Calculations on sulvanite-type Cu<sub>3</sub>TaSe<sub>4</sub> in No. 215 with DFT-r2SCAN yield a volume per atom of 22.7 Å³ per atom.
Calculations on Mg<sub>13</sub>Cu<sub>15</sub>Be<sub>5</sub> in No. 8 with DFT-r2SCAN yield a volume per atom of 14.2 Å³ per atom.
With r2SCAN+rVV10, we obtain for NaTl4In5Se10 in I4/mcm a volume per atom of 27.4 Å³ per atom.
Calculations on Mn<sub>3</sub>B in No. 63 with DFT-r2SCAN yield a volume per atom of 10.8 Å³ per atom.
With DFT-HSE06, we obtain for Be<sub>2</sub>Si<sub>3</sub>CN<sub>4</sub> in No. 36 a volume per atom of 8.7 Å³ per atom.
With r2SCANh, we obtain for LiSiSe<sub>2</sub> in No. 2 a volume per atom of 22.8 Å³ per atom.
Calculations on Ti<sub>4</sub>MoB<sub>2</sub>HTe in No. 140 with DFT-PBEsol yield a volume per atom of 12.3 Å³ per atom.
With r2SCAN+rVV10, we obtain for Cs<sub>2</sub>SrMgF<sub>6</sub> in No. 221 a volume per atom of 17.8 Å³ per atom.
Calculations on InGa<sub>2</sub>F<sub>9</sub> in No. 165 with DFT-r2SCAN yield a volume per atom of 12.4 Å³ per atom.
With DFT-r2SCAN, we obtain for K<sub>4</sub>Li<sub>3</sub>Tl<sub>2</sub>Ga<sub>3</sub>F<sub>18</sub> in No. 166 a volume per atom of 13.2 Å³ per atom.
With DFT-r2SCAN, we obtain for PbAl<sub>2</sub>O<sub>4</sub> in No. 33 a volume per atom of 15.2 Å³ per atom. Measurements on PbAl2O4 (P1) find a volume of 14.14 Å³/atom (diffraction).
Calculations on Mn5As4 in Cmc21 with DFT-r2SCAN yield a volume per atom of 17.3 Å³ per atom.